Calculated properties

| formula | space group | case | method | remark | result | expt. |
|---|---|---|---|---|---|---|
| TaAs | I41md | - | GGA-PBE | - | average volume per atom 17.6 Å^3/atom | - |
| CGeSi$_{8}$ | Imm2 | [010]–[100] shear strain: +1.12% | LDA | - | theoretical VBM–CBM gap 0.00 eV | - |
| pyrite-type F$_{2}$Mg | - | 5 GPa | GGA-PBEsol | - | average volume per atom 9.6 Å^3/atom | F2Mg (P42/mnm) at ambient pressure: volume = 10.88 Å³/atom (diffraction) |
| Al$_{7}$Zn | P4/mmm | - | WC | - | DOS within ~0.2 eV of E$_{F}$ 0.381 states/eV per atom | - |
| chalcopyrite CuInSe2 | I-42d | - | GGA-PBEsol | - | formation energy -0.41 eV atom⁻¹ | formation enthalpy = -200 kJ/mol |
| Al$_{2}$Cu$_{3}$Ni$_{2}$ | R3m | (0001)-plane biaxial strain: -2% | GGA-PBEsol | doubtful | average in-plane normal stress (+ tensile, − compressive) -6.641 GPa | - |
| C$_{6}$Si$_{5}$Zr | P3m1 | - | HSE | - | theoretical VBM–CBM gap 1.57 eV | - |
| Ge$_{2}$N$_{4}$Sn | Imma | - | GGA-PBE | doubtful: it includes the strain energy of another functional's geometry | formation energy 0.21 eV atom⁻¹ | - |
| Fe$_{2}$SeTe | Pmmn | - | GGA-PBE | - | total magnetic moment per atom 0.80 μ_B/atom | - |
| Li2TiF6 | P42/mnm | -3% biaxial strain in the (001) plane | HSE | - | theoretical VBM–CBM gap 6.69 eV | - |
| CHfN$_{2}$Ti$_{2}$ | P3m1 | +2.4% (0001) biaxial strain, out-of-plane dimension fixed | RPBE | - | DOS within ~0.2 eV of E$_{F}$ 0.383 states/eV per atom; strain-induced change in total energy 21.30 meV atom⁻¹; average in-plane normal stress (+ tensile, − compressive) 12.73 GPa | - |
| AlB$_{5}$P$_{6}$ | Cm | - | GGA-PBE | - | density ρ 2.816 g cm⁻³; mean nearest-neighbour (NN) spacing 2.001 Å; a-axis length 5.777 Å; b lattice parameter 10.02 Å; cell length c 5.768 Å; angle β between the conventional lattice vectors a and c 109.5 ° | - |
| Au$_{5}$Gd$_{3}$Ru | R-3 | - | PBE+U | - | formation energy -0.55 eV atom⁻¹ | - |
| NbRe | Cmmm | - | GGA-PBE | - | DOS within ~0.2 eV of E$_{F}$ 0.582 states/eV per atom; ⟨v$_{F}$⟩ 6.904 10⁵ m/s | - |
| CNZr$_{2}$ | P4/mmm | - | SevenNet-l3i5 (machine-learned potential) | - | energy relative to the Pmmn ordering 11.77 meV atom⁻¹ | - |
| Al$_{2}$CHgSi | P3m1 | 3 GPa | GGA-PBE | - | average volume per atom 17.2 Å^3/atom | - |
| CuIMgP | Pmm2 | - | GGA-PBE | - | average volume per atom 26.3 Å^3/atom | - |
| CdRh2O4 | Fd-3m | - | GGA-PBEsol | - | average volume per atom 12.1 Å^3/atom | - |
| Hf$_{2}$S$_{7}$SeSn$_{2}$ | Cm | +3% strain applied along the [001] axis | SevenNet-l3i5 (machine-learned potential) | - | average volume per atom 24.8 Å^3/atom | - |
| Hf$_{2}$NbS$_{8}$Zr | P-4m2 | - | MACE-MPA-0 (machine-learned potential) | without LO-TO splitting | ω$_{max}$(Γ) 321 1/cm | - |
| CoNi$_{2}$Pd | I-4m2 | - | PET-OMat-S (machine-learned potential) | without LO-TO splitting | ω$_{max}$(Γ) 251 1/cm | - |
| CuZnO2 | R3m | - | GGA-PBEsol | without LO-TO splitting | ω$_{max}$(Γ) 485 1/cm | - |
| MgCoO2 | P3m1 | - | SevenNet-0 (machine-learned potential) | - | C44 27.36 GPa | - |
| BaMnSb$_{2}$ | I4/mmm | (100)-plane biaxial strain: -2.4% | LDA | - | total magnetic moment per atom 0.00 μ_B/atom | - |